Simulation summary

- FeZnSnO4 (space group Imma): DFT-r2SCAN a-axis lattice constant 5.967 Å, lattice constant b 6.268 Å, unit cell dimension c 8.791 Å
- YScAlInN4 (space group Cm), O substituting for N (next to 2 Al, 1 In, 1 Sc and 2 Y), 1 in 16: DFT-r2SCAN a-axis lattice constant 10.74 Å, lattice constant b 3.221 Å, unit cell dimension c 5.541 Å, average distance from the dopant site to its 6 nearest neighbors 2.341 Å, ΔV_atom/V_atom 0.006 %
- BaAl4S7 (space group Pmn21, no. 31), As_{S} (site 3 of 4), 1 in every 14 substituted: DFT-HSE06 a-axis lattice constant 14.95 Å, lattice constant b 6.284 Å, unit cell dimension c 5.960 Å, average distance from the dopant site to its 2 nearest neighbors 2.411 Å, ΔV_atom/V_atom 0.849 %
- RhSbO4 (space group I41md, no. 109): DFT-r2SCAN a-axis lattice constant 6.553 Å, unit cell dimension c 6.245 Å
- Hg6SeTe5 (space group P2, no. 3), As_{Te} (site 1 of 3), 1 in every 10 substituted: DFT-r2SCAN a-axis lattice constant 7.923 Å, lattice constant b 4.585 Å, unit cell dimension c 10.22 Å, average distance from the dopant site to its 4 nearest neighbors 2.698 Å, ΔV_atom/V_atom -3.712 %
- Ga6AlP3As4 (space group Cm, no. 8): DFT-r2SCAN a-axis lattice constant 6.834 Å, lattice constant b 3.942 Å, unit cell dimension c 22.65 Å
- VMnRuZn (space group F-43m, no. 216), Al_{Zn}, 1 in every 8 substituted: DFT-r2SCAN (remark: doubtful) a-axis lattice constant 5.975 Å, average distance from the dopant site to its 8 nearest neighbors 2.576 Å, ΔV_atom/V_atom -0.067 %
- SnGe3Si3 (space group R3m), Sb substituting for Sn (next to 1 Ge and 3 Si), 16.7% Sb: DFT-PBEsol a-axis lattice constant 4.030 Å, unit cell dimension c 68.95 Å, average distance from the dopant site to its 4 nearest neighbors 2.585 Å, ΔV_atom/V_atom 0.260 %
- ZrMnPt2 (space group I4/mmm): DFT-r2SCAN a-axis lattice constant 4.107 Å, unit cell dimension c 7.804 Å, theoretical density 13.53 g cm⁻³, mean nearest-neighbor separation 2.833 Å, shortest nearest-neighbor distance 2.833 Å
- ZrTiAg, thin film exposing the (101) face, around 10 Å in thickness: DFT-PBEsol a-axis lattice constant 3.455 Å, lattice constant b 9.912 Å, mean nearest-neighbor separation 2.793 Å, distance between the outermost atomic planes 8.572 Å
- Ta2Co (space group I4/mcm, no. 140), Hf_{Ta}, 1 in every 16 substituted: DFT-r2SCAN a-axis lattice constant 6.090 Å, unit cell dimension c 4.987 Å, average distance from the dopant site to its 15 nearest neighbors 2.994 Å, ΔV_atom/V_atom 0.785 %
- Ba2AgO3 (space group Immm, no. 71), Pb_{Ag}, 20% Pb-doped: DFT-r2SCAN a-axis lattice constant 3.775 Å, lattice constant b 4.350 Å, unit cell dimension c 13.55 Å, average distance from the dopant site to its 4 nearest neighbors 2.292 Å, ΔV_atom/V_atom 2.010 %
- Ca2MgAsSb (space group Cmc21), Sc substituting for Ca (9-fold site), 1 in 12: DFT-r2SCAN a-axis lattice constant 4.399 Å, lattice constant b 16.51 Å, unit cell dimension c 7.558 Å, average distance from the dopant site to its 9 nearest neighbors 3.207 Å, ΔV_atom/V_atom -1.813 %
- trigonal silver fulminate (AgNCO): DFT-PBEsol a-axis lattice constant 15.64 Å, unit cell dimension c 5.677 Å [measured: a = 15.39, c = 5.713 Å (diffraction)]
- Sn2Ge3Se4Te (space group Cm, no. 8): DFT-HSE06 a-axis lattice constant 14.65 Å, lattice constant b 4.089 Å, unit cell dimension c 10.18 Å, theoretical density 5.677 g cm⁻³, mean nearest-neighbor separation 2.690 Å, lattice parameter β (conventional cell) 120.4 deg
- MgCd2HgTe4 (space group I-42m, no. 121): DFT-HSE06 a-axis lattice constant 6.534 Å, unit cell dimension c 13.10 Å
- MnFe7 (space group I4/mmm), Cd substituting for Mn, 1 in 4: DFT-r2SCAN a-axis lattice constant 4.066 Å, unit cell dimension c 11.60 Å, average distance from the dopant site to its 8 nearest neighbors 2.602 Å, ΔV_atom/V_atom 4.041 %
- MgZr12Al3 (space group P4/mmm, no. 123), Sn_{Al} (site 1 of 2), 1 in every 6 substituted: DFT-r2SCAN a-axis lattice constant 4.419 Å, unit cell dimension c 17.60 Å, average distance from the dopant site to its 12 nearest neighbors 3.138 Å, ΔV_atom/V_atom 0.813 %
- NiRe2O8 (space group P-3m1, no. 164), W_{Re}, 1 in every 6 substituted: r2SCAN+rVV10 a-axis lattice constant 5.631 Å, average distance from the dopant site to its 4 nearest neighbors 1.775 Å, ΔV_atom/V_atom -0.766 %
- CuCoSnS4 (space group Imma), Sb substituting for Co, 1 in 4: DFT-r2SCAN a-axis lattice constant 7.160 Å, lattice constant b 7.258 Å, unit cell dimension c 10.08 Å, average distance from the dopant site to its 6 nearest neighbors 2.629 Å, ΔV_atom/V_atom 4.905 %
- La2Pt3Al4Sn (space group P-4m2), Ga substituting for Sn, 1 in 4: DFT-r2SCAN a-axis lattice constant 4.375 Å, unit cell dimension c 10.57 Å, average distance from the dopant site to its 4 nearest neighbors 2.558 Å, ΔV_atom/V_atom -0.834 %
- Ga8Te3Se3S2 (space group Cm, no. 8): r2SCAN+D3(BJ) a-axis lattice constant 33.55 Å, lattice constant b 3.842 Å, unit cell dimension c 6.617 Å
- Mo9NiSi6 (space group C2, no. 5): DFT-r2SCAN a-axis lattice constant 10.72 Å, lattice constant b 9.540 Å, unit cell dimension c 4.897 Å
- Ca3InGa (space group Cmcm, no. 63): DFT-r2SCAN a-axis lattice constant 5.329 Å, lattice constant b 20.89 Å, unit cell dimension c 5.328 Å, theoretical density 3.413 g cm⁻³, mean nearest-neighbor separation 3.207 Å, shortest nearest-neighbor distance 3.182 Å
- palmierite-type Sr3V2O8, Nb_{Sr} (10-fold site), 1 in every 6 substituted: DFT-HSE06 a-axis lattice constant 5.636 Å, unit cell dimension c 19.50 Å, average distance from the dopant site to its 10 nearest neighbors 2.681 Å, ΔV_atom/V_atom -2.563 %
- BaZrO3 (space group Imma), Pb substituting for Ba, 1 in 8: DFT-PBEsol a-axis lattice constant 5.905 Å, lattice constant b 8.332 Å, unit cell dimension c 5.911 Å, average distance from the dopant site to its 12 nearest neighbors 2.980 Å, ΔV_atom/V_atom -0.242 %
- CaCo3B2 (space group P6/mmm, no. 191), Lu_{Ca}, 1 in every 6 substituted: DFT-r2SCAN a-axis lattice constant 5.145 Å, unit cell dimension c 2.755 Å, average distance from the dopant site to its 20 nearest neighbors 2.907 Å, ΔV_atom/V_atom -0.304 %
- chalcopyrite AgAlS2 (space group I-42d, no. 122): DFT-r2SCAN a-axis lattice constant 5.730 Å, unit cell dimension c 10.35 Å [measured: a = 5.707, c = 10.28 Å (chalcopyrite, 298 K)]
- Sr2LaInTe4 (space group P2/m, no. 10), Se_{Te} (next to 2 In, 1 La and 3 Sr), 1 in every 16 substituted: DFT-r2SCAN a-axis lattice constant 7.984 Å, lattice constant b 4.709 Å, unit cell dimension c 8.288 Å, average distance from the dopant site to its 6 nearest neighbors 3.239 Å, ΔV_atom/V_atom -0.980 %
- Ga5Al3P3As5 (space group P3m1, no. 156): DFT-r2SCAN a-axis lattice constant 3.943 Å, unit cell dimension c 25.99 Å
- Ba2OsH6 (space group Fm-3m, no. 225): DFT-r2SCAN a-axis lattice constant 8.052 Å
- TiPdGe (space group P31m, no. 157), Nb_{Pd}, 1 in every 9 substituted: DFT-r2SCAN a-axis lattice constant 6.742 Å, unit cell dimension c 3.581 Å, average distance from the dopant site to its 4 nearest neighbors 2.660 Å, ΔV_atom/V_atom 0.602 %